Computed values

compound	symmetry	method	volume per atom [A^3/atom]	expt.
Li₅PS	P4/mmm, #123	DFT (r2SCAN)	14.1	-
KZnSb	P6₃/mmc, #194	DFT (r2SCAN)	31.2	volume = 31.24 Å³/atom (diffraction)
Y3RuGe2	Pnma	DFT (r2SCAN)	23.0	-
nickel orthotitanate	Fd3̄m, #227	r²SCAN+U	10.4	-
mullite-type Al₅O₆(BO₃)	-	DFT (r2SCAN)	10.9	volume = 10.91 Å³/atom (diffraction)
KCu₄Se₃	P4/mmm, #123	DFT (r2SCAN)	19.5	-
HfNb2Mo	Immm	DFT (r2SCAN)	18.2	-
Ca5Sb3O	I4/mcm	DFT (r2SCAN)	27.2	-